1. AuCu$_3$Sn$_4$ in P2/m, uniaxially strained by +3% along [100]: LDA (remark: doubtful: the k-mesh, or the interpolation on it, may be too coarse) density of states within about 0.2 eV of the Fermi level 0.334 states/eV per atom
2. SnGe in P6$_3$mc, uniaxially strained by -1.6% along [11$\bar{2}$0]: LDA lowest optical phonon at the zone centre (negative if imaginary) 39.61 cm⁻¹
3. Pb$_2$SSe in R$\bar{3}$m: PBE elastic constant C33 74.15 GPa, elastic constant C44 41.23 GPa, Poisson's ratio (Hill average) 0.259, longitudinal speed of sound in a polycrystal 3.386 km/s, transverse speed of sound in a polycrystal 1.931 km/s, elastic Debye temperature 209.0 K
4. rutile NiF2 in P42/mnm, -0.8% biaxial strain in the (001) plane: PBEsol volume 10.8 Å³/atom; vs experiment: unstrained NiF2 (P42/mnm): volume = 11.11 Å³/atom (diffraction)
5. B2 MgLi: PBE bulk modulus 26 GPa
6. Al$_5$P$_4$As in I$\bar{4}$, under uniaxial strain of +2.4% in the [001] direction, other dimensions fixed: HSE06@PBE calculated band gap 2.21 eV
7. SrMn$_2$As$_2$ in P$\bar{3}$m1: PBEsol energy of formation -0.51 eV/atom
8. NiZnInSb in P3m1, ε$_{biax}$ = +1.5% in the (0001) plane: PBEsol volume 19.6 Å³/atom